Experiment gives MoTe2 (P63/mmc) a thermal conductivity of 2.5 W/(m K) (single crystal, along c, 300 K, TDTR). We ran rVV10 on hexagonal MoTe2 (space group P63mc, No. 186) (remark: doubtful: the k-mesh, or the interpolation on it, may be too coarse) and found that its c-axis lattice thermal conductivity at 300 K is 1.151 W/(m K).
When hexagonal YAlCO (space group P63mc, No. 186) is calculated with r²SCAN (remark: doubtful), the c-axis lattice thermal conductivity at 300 K is 20.93 W/(m K).
When SrCaB4C4 (space group I422) is calculated with GGA-PBEsol (remark: doubtful: two programs disagree under PBEsol), the c-axis lattice thermal conductivity at 300 K is 8.202 W/(m K).
We ran GGA-PBEsol on tetragonal GeSi2 (space group I41/amd, No. 141) (uniaxially strained by +1% along [100]) (remark: doubtful: two programs disagree under PBEsol) and found that its c-axis lattice thermal conductivity at 300 K is 40.35 W/(m K).
When hexagonal CsZnSb (space group P63/mmc, No. 194) is calculated with r²SCAN (remark: doubtful), the c-axis lattice thermal conductivity at 300 K is 1.260 W/(m K).
We ran GGA-PBEsol on InAlN2 (space group P3m1) (at 6 GPa) (remark: doubtful: two programs disagree under PBEsol) and found that its c-axis lattice thermal conductivity at 300 K is 79.90 W/(m K).
We ran GGA-PBEsol on tetragonal AgTl3P2Se2 (space group P-4m2, No. 115) (remark: doubtful: two programs disagree under PBEsol) and found that its c-axis lattice thermal conductivity at 300 K is 2.046 W/(m K).
When tetragonal In6PAs5 (space group P-4m2, No. 115) is calculated with GGA-PBEsol (remark: doubtful: two programs disagree under PBEsol), the c-axis lattice thermal conductivity at 300 K is 16.23 W/(m K).
We ran r²SCAN on rhombohedral Mg3ZnSi2O8 (space group R-3m, No. 166) (remark: doubtful) and found that its c-axis lattice thermal conductivity at 300 K is 16.19 W/(m K).
When stannite Cu2HgGeS4 (space group I-42m) is calculated with GGA-PBEsol (remark: doubtful), the c-axis lattice thermal conductivity at 300 K is 1.796 W/(m K).
In experiments on SnSe2 (P-3m1), the thermal conductivity is 0.9 W/(m K) (single crystal, along c, 300 K, laser flash). When CdI2-type SnSe2 is calculated with r2SCAN+D3(BJ) (remark: doubtful), the c-axis lattice thermal conductivity at 300 K is 1.413 W/(m K).
We ran GGA-PBEsol on rhombohedral Al7P4Sb3 (space group R3m, No. 160) (remark: doubtful) and found that its c-axis lattice thermal conductivity at 300 K is 9.430 W/(m K).
We ran r²SCAN on tetragonal InBN2 (space group P-4m2, No. 115) (remark: doubtful: two programs disagree under PBEsol) and found that its c-axis lattice thermal conductivity at 300 K is 22.80 W/(m K).
Experiment gives BN (hexagonal (α-BN), P63/mmc) at ambient pressure a thermal conductivity of 2.9 W/(m K) (along c). We ran r2SCAN+rVV10 on r-BN (at 1.5 GPa) (remark: doubtful: two programs disagree under rev-vdW-DF2) and found that its c-axis lattice thermal conductivity at 300 K is 14.73 W/(m K).
We ran r²SCAN on tetragonal Sr3BN3 (space group P4/mmm, No. 123) (remark: doubtful) and found that its c-axis lattice thermal conductivity at 300 K is 3.397 W/(m K).
When trigonal InGa2Al3N6 (space group P3m1, No. 156) is calculated with r²SCAN (remark: doubtful), the c-axis lattice thermal conductivity at 300 K is 45.30 W/(m K).